First-principles data

gahnite (Al<sub>2</sub>ZnO<sub>4</sub>) by revPBE+D3 => unit-cell edge length a 8.115 Å [measured: a = 8.1 Å (H1_1 (spinel type), diffraction)]
CsCl-type TlCl by AM05 => transverse optical phonon frequency at the Γ point 27.6 cm⁻¹ [measured: zone-centre TO phonon 63.71 cm⁻¹]
GdRh (space group Pm-3m) by HSE06 => atomic volume 20.7 Å³/atom [measured: volume 20.27 Å³/atom (diffraction)]
KAl3(SO4)2(OH)6 (space group R-3m) by PBE+D3 => bulk modulus B 63 GPa